We ran SCAN on epsilon-iron monosilicide (space group P2_13, no. 198) (remark: doubtful: it includes the strain energy of another functional's geometry) and found that its formation energy per atom is -0.4 eV/atom. When FeSi (P213) is measured, the formation enthalpy is -80.3 kJ/mol (298 K).

We ran DFT (PBEsol) on the (110) facet of ScAlN2 (space group P4/mmm, no. 123) (d_slab = 6.4 Å) and found that its surface energy is 1.2 J/m2.

When the Zn_As defect in KCu4As2 (space group R-3m, no. 166) (substituted fraction x = 1/8) is calculated with PET-OMAD-S (machine-learned potential), the energy of substitution is 0.9 eV.

We ran DFT (PBE) on a neutral Hf-on-Ti antisite in HfTiSi4 (space group Amm2) (30-atom cell) and found that its mean outward relaxation of the nearest neighbours around the defect is 0.047 Å and its maximum displacement of a host atom from its unrelaxed position is 0.062 Å.

We ran RPBE on the (100) facet of ScYO3 (space group C2/m, no. 12) (d_slab = 17.5 Å) and found that its valence band maximum below the vacuum level is 5.8 eV.

We ran r²SCAN+D3(BJ) on a free-standing 2D crystal of WMoSe4 (space group C2/m, no. 12) (layer count 1) and found that its mean nearest-neighbour (NN) spacing is 2.528 Å, its distance between the outermost atomic planes is 3.326 Å, its cell parameter a is 3.304 Å and its lattice constant b is 5.724 Å.

We ran DFT (PBEsol) on the (11-20) surface of In3P2As (space group P3m1) (6.3 Å film) and found that its EA is 4.6 eV.

When the (100) surface of Zn2SeS (space group Pmn21) (5.8 Å film) is calculated with PET-OMat-S+D3(BJ) (machine-learned potential), the surface energy is 0.6 J/m2.

When ZrS (space group P4/nmm) is calculated with PW91, the mean density of states in a window of roughly ±0.2 eV centred on EF is 0.648 states/eV per atom.

We ran DFT (PBEsol) on the Ti_Sc defect (site 3 of 3) in Sc3Zn2InO8 (space group Cm, no. 8) (substituted fraction x = 1/6) and found that its cell parameter a is 17.53 Å, its lattice constant b is 3.351 Å, its c-axis length is 5.842 Å, its average distance from the dopant site to its 5 nearest neighbors is 1.913 Å and its change in cell volume per atom is -1.141 %.

We ran DFT (PBEsol) on InAl6P5As2 (space group Imm2, no. 44) and found that its formation energy per atom is -0.5 eV/atom.

When Sn2SSe (space group P2_1/m, no. 11) is calculated with rev-vdW-DF2, the electron effective mass is 0.21 m0.

We ran DFT (PBE) on the (001) facet of zinc tin trioxide (space group C2/m, no. 12) (d_slab = 15.3 Å) and found that its EA is 6.1 eV.

When the (010) facet of NaCoF4 (space group Cmmm, no. 65) (d_slab = 3.6 Å) is calculated with DFT (PBEsol), the magnetization M is 0.7 μB/atom.

We ran PW91 on the (110) surface of Cu2HgZn (space group Pmmm) (6.4 Å film) and found that its mean density of states in a window of roughly ±0.2 eV centred on EF is 0.261 states/eV per atom.

When the Se_i (q = 0) defect in CZGeSe (space group I-4, no. 82) (32-atom supercell) is calculated with HSE06 hybrid DFT, the calculated widest band gap in the vicinity of the Fermi level is 0.314 eV and the calculated HOMO-LUMO gap is 0.030 eV. Measurements on undoped Cu2ZnGeSe4 (I-4) find a band gap of 1.38 eV (powder, diffuse reflectance).

When a free-standing 2D crystal of SnGeSe2 (space group P2_1/m, no. 11) (layer count 1) is calculated with HSE06@PBE, the calculated direct band gap is 1.587 eV.

We ran HSE06@PBE on the (0001) facet of tin(IV) oxide (space group P3_121, no. 152) (d_slab = 8.5 Å) and found that its calculated bandgap energy is 3.3 eV. Measurements on bulk SnO2 (tetragonal, P42/mnm) find a band gap of 3.54 eV (300 K).

When a free-standing 2D crystal of Bi4Sb2Te9 (space group Cm, no. 8) (2-layer stack) is calculated with PET-MAD-S 1.6+D3(BJ) (machine-learned potential), the energy of cleavage is 0.3 J/m2.

We ran HSE06 hybrid DFT on a free-standing 2D crystal of 3R-MoSSe (2-layer stack) (remark: doubtful) and found that its EA is 3.5 eV.

When the Cd_Al defect in PtCuAl4 (space group I422, no. 97) (substituted fraction x = 1/16) is calculated with DFT (PBE), the mean density of states in a window of roughly ±0.4 eV centred on EF is 0.374 states/eV per atom.

We ran PET-OMat-S+D3(BJ) (machine-learned potential) on Al4Sb3P (space group P-43m, no. 215) and found that its volume is 27 Å^3/atom.

When the (010) surface of MoAg (space group P21/m) (12.3 Å film) is calculated with DFT (PBEsol), the surface energy is 2.1 J/m2.

We ran DFT (PBEsol) on the (10-10) facet of stage-1 LiC6 (d_slab = 14.9 Å) and found that its surface energy is 4.1 J/m2.